MACE-MPA-0 (machine-learned potential) run on In2 Mg1 Sc3 (P4/mmm, tetragonal) finished: V/N = 23 Å³ per atom
r2SCAN+D3(BJ)-ATM run on rhombohedral LaGaO3 (R-3c) finished: V/N = 12 Å³ per atom; vs experiment: volume 11.91 Å³/atom (diffraction)
SevenNet-l3i5 (machine-learned potential) run on N3 Sc2 Zr1 (Immm, orthorhombic) finished: V/N = 12 Å³ per atom
r2SCAN meta-GGA run on Au1 Cu1 Ni2 Sn4 (P-3m1, trigonal) finished: V/N = 19 Å³ per atom
DFT (PBEsol) run on La1 Ni2 O5 Y1 (Pm, monoclinic) finished: V/N = 12 Å³ per atom
r2SCAN+SOC run on Al1 Au2 In1 Te4 (I-42m, tetragonal) finished: V/N = 32 Å³ per atom
MACE-MPA-0+D3(BJ) (machine-learned potential) run on stibnite antimony trisulfide (Pnma, orthorhombic) finished: V/N = 24 Å³ per atom; vs experiment: volume 24.25 Å³/atom (diffraction)
r2SCAN meta-GGA run on Hf1 Mg2 O4 (C2/m, monoclinic) finished: V/N = 13 Å³ per atom
r2SCAN meta-GGA run on Co1 Ge1 Pd2 Sb7 (P1, triclinic) finished: V/N = 23 Å³ per atom
r2SCAN meta-GGA run on InAl4AsSb2P2 (Imm2) finished: V/N = 25 Å³ per atom
MEAM (force field) run on hcp nickel (P6_3/mmc, hexagonal) finished: V/N = 11 Å³ per atom; vs experiment: Ni (Fm-3m): volume 10.94 Å³/atom (293 K, diffraction)
r2SCAN meta-GGA run on Co1 Pt1 Zn2 (Fm-3m, cubic) finished: V/N = 13 Å³ per atom
MACE-MPA-0 (machine-learned potential) run on Ag6 O8 S1 Sn1 (I4_1/amd, tetragonal) finished: V/N = 15 Å³ per atom
r2SCAN+rVV10 run on Cd2SnO4 (Pbam) finished: V/N = 13 Å³ per atom; vs experiment: volume 12.51 Å³/atom (diffraction)
SCAN+rVV10 run on Ag1 Ga2 Pd6 (Fmmm, orthorhombic) finished: V/N = 15 Å³ per atom
DFT-LDA run on TiVS4 (I41md) finished: V/N = 17 Å³ per atom
DFT (PBEsol) run on Ge5 Sn1 (P2_1/m, monoclinic) finished: V/N = 25 Å³ per atom
r2SCAN meta-GGA run on TaTiSi3C5 (Cm) finished: V/N = 12 Å³ per atom
rev-vdW-DF2 run on Br6 Co1 Mg2 (P-31m, trigonal) finished: V/N = 26 Å³ per atom
r2SCAN meta-GGA run on Al2 In3 P1 Sb4 (Cm, monoclinic) finished: V/N = 31 Å³ per atom
DFT (PBEsol) run on Hf1 Pd2 Ti2 Zr1 (I4/mmm, tetragonal) finished: V/N = 17 Å³ per atom
r2SCAN meta-GGA run on Cd3 Mg3 S1 Se5 (Cm, monoclinic) finished: V/N = 27 Å³ per atom
r2SCAN meta-GGA run on Cd1 K3 P2 Rb1 (R3m, rhombohedral) finished: V/N = 37 Å³ per atom
HSE06 hybrid DFT run on Al3 Ba2 H3 Ra1 Si3 (R3, rhombohedral) finished: V/N = 21 Å³ per atom
DFT (PBEsol) run on Ag2Ta2Se5S (Cm) finished: V/N = 20 Å³ per atom
DFT (PBEsol) run on Al5 V1 (P6_322, hexagonal) finished: V/N = 15 Å³ per atom
DFT (PBEsol) run on Ca1 Ga2 Ni2 (I4/mmm, tetragonal) finished: V/N = 16 Å³ per atom
DFT (PBEsol) run on Ca3TeC3 (P-6m2) finished: V/N = 20 Å³ per atom
MACE-MPA-0 (machine-learned potential) run on Mg5Sb (Cmmm) finished: V/N = 23 Å³ per atom
r2SCAN meta-GGA run on Ge1 Lu2 Te1 (I-42d, tetragonal) finished: V/N = 35 Å³ per atom
PET-OMat-S (machine-learned potential) run on Au1 Cu2 Sn3 (R-3, rhombohedral) finished: V/N = 21 Å³ per atom
PET-OMat-S (machine-learned potential) run on As1 Nd1 O1 Zn1 (P4/nmm, tetragonal) finished: V/N = 19 Å³ per atom